We ran HLE17 on the (001) surface of AgAsS in Pnma (5.9 Å film) (remark: doubtful) and found that its workfunction is 5.59 eV.
We ran MS0 on the (0001) surface plane of Ti1 Zn3 in P6$_3$/mmc, no. 194 (8.5 Å film) and found that its workfunction is 4.00 eV.
We ran rVV10 on a free-standing 2D crystal of 1T''-VTe$_2$ (2 layers) (remark: doubtful) and found that its workfunction is 4.96 eV. In the lab, VTe2 (P-3m1) shows a work function of 4.7 eV (film, 1 layer, (001) face, 300 K, synchrotron photoemission).
When a (101)-cut slab of Co1 In2 (about 8 Å thick, with Fe for the outermost Co) is calculated with vdW-DF2, the workfunction is 4.19 eV.
When the (100) surface plane of Ga3 Pd1 in Cmcm, no. 63 (5.1 Å film) is calculated with optB88-vdW, the workfunction is 4.35 eV.
We ran DFT (PBEsol) on the (110) surface of GaO in Imm2 (11.5 Å film) and found that its workfunction is 5.11 eV.
When the (11$\bar{2}$0) surface plane of Cu1 Si1 Sr2 in R3m, no. 160 (6.2 Å film) is calculated with hybrid DFT (HSE06), the workfunction is 2.83 eV.
We ran DFT (PBEsol) on the (110) surface plane of Ca1 Cu1 Ir1 La1 in Amm2, no. 38 (8.6 Å film) and found that its workfunction is 3.16 eV.
We ran DFT (PBEsol) on the (100) surface of VCr7 in I4/mmm (10.0 Å film) and found that its workfunction is 4.86 eV.
We ran DFT (r2SCAN) on the (001) surface plane of perovskite SrIrO$_3$ (5.5 Å film) and found that its workfunction is 4.38 eV. Experimentally, SrIrO3 (orthorhombic perovskite, Pnma) has a work function of 5.3 eV (film, XPS secondary electron cut-off).
We ran OFR2 on the (11$\bar{2}$0) surface plane of Au1 Ni1 Sb1 Sn1 in P3m1, no. 156 (6.2 Å film) and found that its workfunction is 4.58 eV.
We ran DFT (PBEsol) on the (110) surface of Ti2TaBi in P4/mmm (9.8 Å film) and found that its workfunction is 4.24 eV.
When the (11$\bar{2}$0) surface plane of Ba1 Cu2 Ni1 in R3m, no. 160 (8.3 Å film) is calculated with DFT (r2SCAN), the workfunction is 2.74 eV.
When the (110) surface of In3Se4 in C2/m (3.8 Å film) is calculated with HSE03 (remark: doubtful: a missing or small moment may come from starting with too little spin, or none), the workfunction is 4.97 eV.
We ran HSE03 on the (11$\bar{2}$0) surface plane of Co3 Ni1 in R$\bar{3}$m, no. 166 (3.7 Å film) and found that its workfunction is 4.04 eV.
When the (100) surface plane of Cu1 Rh1 Ti6 in I4/mmm, no. 139 (4.3 Å film) is calculated with hybrid DFT (HSE06), the workfunction is 4.03 eV.